1. Co3N (P6322), no spin: LDA density of states N(E) averaged over approximately EF ± 0.2 eV 1.702 states/eV per atom
2. β-oxygen: HSE06+D3 (remark: doubtful) hole effective mass (harmonic mean over directions) 4.867 m_0
3. Sc₂MnPt₉ (I4/mmm), I4/mmm-type order, 56% pairs of dissimilar atoms: PBEsol ΔHf -0.8 eV per atom
4. CZTS (Cu₂ZnSnS₄) (Aem2): LDA mean atomic volume 19 Å³/atom; vs observed: Cu2ZnSnS4 (I-4): volume 20.02 Å³/atom (293 K, diffraction)
5. SnSSe (P63mc), +3% biaxial strain in the (0001) plane: r2SCAN calculated VBM–CBM gap 0.9 eV; vs observed: SnSSe (alloy, P-3m1): band gap 1.59 eV (nanostructure, diffuse reflectance)
6. SnO (Pnma): rev-vdW-DF2 mean atomic volume 19 Å³/atom; vs observed: SnO (P4/nmm): volume 17.46 Å³/atom (diffraction)
7. Cu₃SbS₄ (Amm2), Imm2 ordering: r2SCAN (remark: doubtful: a label or description may not fit the structure that was computed) density of states N(E) averaged over approximately EF ± 0.4 eV 0.502 states/eV per atom, E − E(P4̄3m ordering) 56.91 meV per atom
8. Li₂RaSiSe₄ (I4̄2m): MS0 calculated minimum direct band gap 2.745 eV
9. indium monotelluride-II, ε_[111] = -2.4%, uniaxial: r2SCAN-L density of states N(E) averaged over approximately EF ± 0.2 eV 0.517 states/eV per atom, mean carrier speed at the Fermi energy 8.659 10⁵ m/s, energy difference ΔE with respect to the unstrained lattice 1.508 meV per atom, tension-positive uniaxial stress -0.832 GPa
10. nitrosyl bromide (NOBr) (Pnma): GW (G₀W₀@r2SCAN) calculated VBM–CBM gap 2.4 eV
11. Zr₂Ni₃ (Cmce): PBEsol ΔHf -0.4 eV per atom
12. manganese(III) sulfide (Mn₂S₃) (R3̄c), P = 6 GPa: HSE06 calculated VBM–CBM gap 0.0 eV
13. AgCo3Al4 (P4/mmm): BLYP density of states N(E) averaged over approximately EF ± 0.2 eV 0.489 states/eV per atom
14. Zr₂Co₄MgZn (Amm2): PET-OMat-S (machine-learned potential) (remark: without LO-TO splitting) highest optical phonon frequency at Γ 339 1/cm
15. Pd₄AuCuSn₂ (Pmmm): PET-OMat-S (machine-learned potential) mean atomic volume 17 Å³/atom
16. La₂VNiO₆ (R3̄), (0001) in-plane biaxial strain of +1%: PBEsol (remark: not the ground state) density of states N(E) averaged over approximately EF ± 0.2 eV 0.544 states/eV per atom, spin polarisation near the Fermi level 34.85 %, max. atomic spin moment ms 1.349 μB, energy difference ΔE with respect to the unstrained lattice 1.924 meV per atom, average of the two in-plane principal stresses (tension taken as positive) 2.978 GPa
17. TiNbSnS₆ (P3̄1c): r2SCAN+D3(BJ) mean atomic volume 21 Å³/atom
18. K5H4Br (R-3m): PET-MAD-S 1.6 (machine-learned potential) (remark: without LO-TO splitting) highest optical phonon frequency at Γ 727 1/cm
19. Ni₅Cu₇ (P3m1), (0001) in-plane biaxial strain of +1.2%: PET-OMat-S (machine-learned potential) mean atomic volume 11 Å³/atom
20. GeClF₃ (Cmc2₁), P = 3 GPa: HSE06+D3 mean atomic volume 16 Å³/atom
21. AsGaO₂S (P4mm): r2SCAN mean atomic volume 14 Å³/atom
22. In₂Al₃AsP₄ (R3m): M08-HX calculated minimum direct band gap 4.232 eV
23. CaLaAgSe₃ (P2₁/m): PET-MAD-S 1.6 (machine-learned potential) bulk modulus B 47 GPa
24. Rb2MnBr4 (Fmmm), +1% uniaxial strain along [001]: optPBE-vdW net magnetization 0.0 μB/atom
25. Na2HgSiS3Se (Cm): PBEsol (remark: doubtful) hole effective mass (harmonic mean over directions) 1.082 m_0
26. Pb4CaTe5 (R-3m): B1WC calculated VBM–CBM gap 1.5 eV
27. Ag₂CaBr₄ (C2/m): r2SCAN calculated minimum direct band gap 2.612 eV
28. Ru₂Ir₉Co (P4/mmm), P = 4.5 GPa: BLYP net magnetization 0.0 μB/atom
29. Heusler Ni₂CuSn, ε_[110] = +1%, uniaxial: PBEsol density of states N(E) averaged over approximately EF ± 0.2 eV 0.545 states/eV per atom, mean carrier speed at the Fermi energy 6.135 10⁵ m/s, energy difference ΔE with respect to the unstrained lattice 0.174 meV per atom, tension-positive uniaxial stress 0.261 GPa
30. cubic antiperovskite Ca3GeO (Pm-3m): r2SCAN Poisson's ratio (Hill) 0.166, longitudinal sound speed in the polycrystalline material 6.452 km s⁻¹, polycrystalline transverse sound velocity 4.084 km s⁻¹, elastic-constant Debye temperature TD 486.2 K
31. stannite Cu₂CdGeTe₄, [110], [001] shear strain component = +4.5%: PBEsol energy difference ΔE with respect to the unstrained lattice 4.978 meV per atom, shear stress 1.280 GPa
32. barium aluminate (BaAl₂O₄) (P6₃22), (0001) in-plane biaxial strain of +2.4%: HSE06 electron effective mass 0.44 m_0